We ran r²SCAN on BaNH (barium imide) (Cmcm) and found that its average volume per atom is 18.2 Å³ per atom.

We ran r²SCAN on Co2TiIn (P4/mmm) and found that its average volume per atom is 14.2 Å³ per atom.

When Ru₃VP₂ (Pmc2₁) is calculated with r²SCAN, the average volume per atom is 13.1 Å³ per atom.

When Ga₅Pd₃La₂ (Ibam) is calculated with r²SCAN, the average volume per atom is 19.5 Å³ per atom.

When TaCl₂F₂ (Immm) is calculated with r2SCAN+rVV10, the average volume per atom is 18.8 Å³ per atom.

We ran r2SCAN+rVV10 on TeSeF (P-1) and found that its average volume per atom is 22.2 Å³ per atom.

When Pb2AcPaS6 (R3) is calculated with r2SCAN+rVV10, the average volume per atom is 28.9 Å³ per atom.

When Mg9Si5 (R-3) is calculated with r²SCAN, the average volume per atom is 19.6 Å³ per atom.

When RbAgLa2Br8 (P2/m) is calculated with r2SCAN+rVV10, the average volume per atom is 36.3 Å³ per atom.

When RhTlCsF₆ (P312) is calculated with r²SCAN, the average volume per atom is 22.2 Å³ per atom.

In the lab, Cu2Se (F-43m) shows a volume of 16.60 Å³/atom (diffraction). When Cu2Se (C2/m) is calculated with r2SCAN+rVV10, the average volume per atom is 16.2 Å³ per atom.

We ran r²SCAN on CuIrHf₂ (Fm3̄m) and found that its average volume per atom is 17.1 Å³ per atom.

When CuP₄S₃I (Cmce) is calculated with r2SCAN+rVV10, the average volume per atom is 24.1 Å³ per atom.

When Al₂AgKCl₈ (R3̄) is calculated with r2SCAN+rVV10, the average volume per atom is 25.4 Å³ per atom.

We ran r²SCAN on Zr₄ON₃F₅ (P2₁/c) and found that its average volume per atom is 11.4 Å³ per atom.

When InCa₇N₄ (Pbam) is calculated with r²SCAN, the average volume per atom is 20.9 Å³ per atom.

When Pd₃NiTiZr₂As₄ (Pm) is calculated with r²SCAN, the average volume per atom is 17.2 Å³ per atom.

When InZr₃N (C2/m) is calculated with r²SCAN, the average volume per atom is 18.7 Å³ per atom.

We ran r²SCAN on Au₃La₂Ca (P4/mmm) and found that its average volume per atom is 25.9 Å³ per atom.

We ran r²SCAN on Cu₄TiMg₂Sc (P4/mmm) and found that its average volume per atom is 15.2 Å³ per atom.

We ran r²SCAN on Ga₂AgPtSr (P4/nmm) and found that its average volume per atom is 20.8 Å³ per atom.

When SnU₂Tl₂Se₆ (C2/m) is calculated with r2SCAN+rVV10, the average volume per atom is 31.5 Å³ per atom.

When Co2RhIr3 (R-3m) is calculated with r²SCAN, the average volume per atom is 13.2 Å³ per atom.

We ran r²SCAN on Hf₂InC (hafnium indium carbide) (R3̄m) and found that its average volume per atom is 17.6 Å³ per atom.

When GaTi₄C₂ (Cmcm) is calculated with r²SCAN, the average volume per atom is 13.0 Å³ per atom.

We ran r²SCAN on ScAgSeS (R3m) and found that its average volume per atom is 22.4 Å³ per atom.

We ran r2SCAN+rVV10 on Cs2TiCu2Po4 (C222) and found that its average volume per atom is 34.1 Å³ per atom.

We ran r²SCAN on Zn₇Co₅Ca (Imm2) and found that its average volume per atom is 13.8 Å³ per atom.

We ran r²SCAN on Fe₂WV₃ (Cmmm) and found that its average volume per atom is 13.3 Å³ per atom.

In the lab, C4H6K2MoO11 (P21) shows a volume of 12.15 Å³/atom (296 K, diffraction). When C₄H₆K₂MoO₁₁ (P2₁) is calculated with r2SCAN+U+rVV10, the average volume per atom is 11.5 Å³ per atom.

We ran r2SCAN+U on MnAuPaO6 (P42nm) and found that its average volume per atom is 12.9 Å³ per atom.

When CsCrGeTe3 (P21/m) is calculated with r2SCAN+rVV10, the average volume per atom is 33.4 Å³ per atom.